Crystal  Symmetry  System  Method  Remark  Result  measured
NaCl-type lanthanum antimonide  -  neutral native Sb interstitial, 32 atoms per supercell  r²SCAN+rVV10  doubtful  DOS near E_F (about ±0.4 eV) 0.323 states/eV per atom  -
Ga₂In₂SSe₃  P3m1  P atom occupying a S lattice site, site fraction 1/4  PBE+D3(BJ)  -  calculated energy separation between the highest filled and lowest empty states 0.000 eV  -
Sb4S5Se  Cm  sheet, 1 layer  GLLB-SC  -  calculated direct band gap 1.545 eV  -
Zn₁₈Te₁₇Cl  R3m  -  HSE  -  calculated width of the largest electronic gap close to E_F 1.631 eV; calculated energy separation between the highest filled and lowest empty states 0.000 eV; max. atomic spin moment m_s 0.058 Bohr magnetons  -
GaAl  Cmmm  -  PET-MAD-S 1.6 (machine-learned potential)  -  formation energy from the elements 0.1 eV atom⁻¹  -
L12 FeNi₃  -  -  EAM (force field)  -  mean atomic volume 11 Å³ per atom  volume 11.14 Å³/atom (diffraction)
NiRuSi₂  P2₁  -  PET-OMat-S (machine-learned potential)  -  formation energy from the elements -0.6 eV atom⁻¹  -
rock-salt hafnium nitride  -  neutral N-site vacancy, 32-atom cell, N-rich growth conditions  GGA-PBE  -  defect formation energy 3.1 eV  -
ZrHf₂GeSi₂N₈  C2  -  MACE-MPA-0 (machine-learned potential)  doubtful: the cell and its end members may not have kept one structure  mixing enthalpy with respect to I212121 HfGeSiN₄ and I212121 HfZrSiN₄ 28.84 meV/atom  -
niobium nitride (NbN)  -  (11-20) film, thickness ≈ 8 Å, Ta substituted for the outermost Nb  GGA-PBE  -  average nearest-neighbor distance 2.107 Å; height difference Δz between the highest and lowest atoms 5.959 Å; first-neighbor distance from a substitutional site to the film's host atoms 2.021 Å  -
α-gallium oxide(0001) surface  -  6.7 Å slab  HSE06@PBE  -  calculated direct band gap 4.939 eV  bulk Ga2O3 (α (corundum), R-3c): smallest direct gap 5.3 eV
GaIn₃P₄  P4̄3m  -  LDA  -  bulk modulus 75 GPa  -
TaTiSi₄  P2/c  Zr atom occupying a Ti lattice site, dopant: Zr, 25%  GGA-PBEsol  -  DOS near E_F (about ±0.4 eV) 0.275 states/eV per atom  -
NiTiSi₂(001) surface  Pmmn  9.7 Å slab  GGA-PBEsol  -  average nearest-neighbor distance 2.352 Å; film thickness measured between the outermost atomic centers 7.791 Å; shortest nearest-neighbor distance 2.277 Å  -
RuVN(100) surface  I4̄m2  8.1 Å slab  GGA-PBE  -  surface energy 1.5 J/m2  -
SnHfO₄(100) surface  Cmmm  6.8 Å slab  GGA-PBEsol  -  surface energy 0.9 J/m2  -
Fe₂YB₂(100) surface  I4/mmm  7.2 Å slab  GGA-PBE  -  workfunction 4.3 eV  -
GaAl5As2P4  Cm  -  PET-OMat-S (machine-learned potential)  -  mean atomic volume 17 Å³ per atom  -
Al₃Ni₅  Cmmm  in-plane biaxial strain of -2%, (001)-oriented, i.e. {110} in the tetragonal setting  GGA-PBEsol  -  lattice constant a 6.449 Å; length of lattice vector b 7.241 Å; c-axis length 3.794 Å  -
lead(II) oxide (PbO)  Pmn2₁  -  r²SCAN+D3(BJ)  -  harmonic average of the effective mass of holes over crystal directions 3.003 m_e  -
GeSi₂N₄  P2₁/m  neutral N-site vacancy (site 2 of 4), 28-atom supercell, elemental reference states  PET-OMat-S (machine-learned potential)  -  defect formation energy 4.0 eV  -
niobium diselenide (NbSe₂)  -  sheet, biaxial strain ε_∥ = +2.4%  optB88-vdW  -  workfunction 5.8 eV  -
LiAgCl2  R3m  Te substituting for Cl (next to 1 Ag and 3 Li), 1 in 14  r²SCAN+rVV10  -  total spin moment m_s of the cell 1 Bohr magnetons; max. atomic spin moment m_s 0.380 Bohr magnetons  -
In3Al2PAs4  Cm  (010) surface, 8.4 Å film  GGA-PBE  -  ionization energy 5.2 eV  -
alpha-quartz silica  -  Ge atom occupying a Si lattice site, site fraction 1/9  GGA-PBE  -  calculated width of the largest electronic gap close to E_F 5.632 eV; calculated energy separation between the highest filled and lowest empty states 5.632 eV  undoped SiO2 (α-quartz, P3121): band gap 8.9 eV
Ga₄TeSe₂S  P3m1  Ge atom occupying a Ga lattice site (site 2 of 4), site fraction 1/16  r²SCAN+D3(BJ)  doubtful: the moment doesn't fit the electron count, so bands are partly filled on this k-mesh  total spin moment m_s of the cell 0.556 Bohr magnetons; max. atomic spin moment m_s 0.121 Bohr magnetons  -
Sr₂K₅Sb₃  I4/mmm  -  GGA-PBEsol  -  bulk modulus 17 GPa  -
4H-SiC  P63mc  P substituting for Si (site 2 of 2), 1 in 16  PET-MAD-S 1.6 (machine-learned potential)  -  substitution energy E_sub 0.8 eV  -
L10 CoPt  P4/mmm  -  GGA-PBEsol  -  product of resistivity and electron mean free path, averaged over directions 5.829 10⁻¹⁶ Ω m²; ρ_0λ within the basal plane 5.453 10⁻¹⁶ Ω m²; ρλ product along [001] 6.761 10⁻¹⁶ Ω m²  -
MoTiN₂(112̄0) surface  P6̄m2  8.5 Å slab  GGA-PBE  -  workfunction 4.0 eV  -
h-BN-type magnesium oxide(0001) surface  -  6.3 Å slab  GGA-PBE  -  ionization energy 5.5 eV  MgO (Fm-3m): ionisation energy 6.7 eV (MIES)
AgAu₃  R3̄m  neutral Au-site vacancy (site 4 of 4), 32 atoms per supercell  GGA-PBEsol  doubtful  DOS near E_F (about ±0.4 eV) 0.344 states/eV per atom  -